formula & symmetry & system & functional & calculated smallest valence-to-conduction band gap at the same k-point [eV] & observed \\
\hline
orthorhombic SiSn(010) surface & Amm2, no. 38 & 16.9 Å film, hydrogen-capped & DFT-LDA & 0.721 & - \\
Mg6S3Te2Se & P31m & (10-10) surface, 19.2 Å film & HSE06@PBE & 3.143 & - \\
orthorhombic boron nitride & Fmm2, no. 42 & nanosheet, 2 layers & HSE06@PBE & 5.753 & BN (hexagonal layered, P63/mmc): smallest direct gap = 6.36 eV (film, 300 K, photocurrent excitation spectroscopy) \\
rhombohedral GaInSe$_2$ & R3m, no. 160 & nanosheet, 3 layers & HSE & 1.570 & - \\
monoclinic Ge$_2$O$_6$Ti(001) surface & C2, no. 5 & 5.8 Å film & GGA-PBEsol & 2.501 & - \\
monoclinic Al$_2$N$_3$Y & P2$_1$/m, no. 11 & - & r²SCAN & 1.985 & - \\
rhombohedral CdS$_2$Sn & R3m, no. 160 & nanosheet, 3 layers & PBE0@PBE & 2.070 & - \\
rhombohedral GaSeTeTl & R3m, no. 160 & nanosheet, 2 layers & DFT-LDA & 0.586 & - \\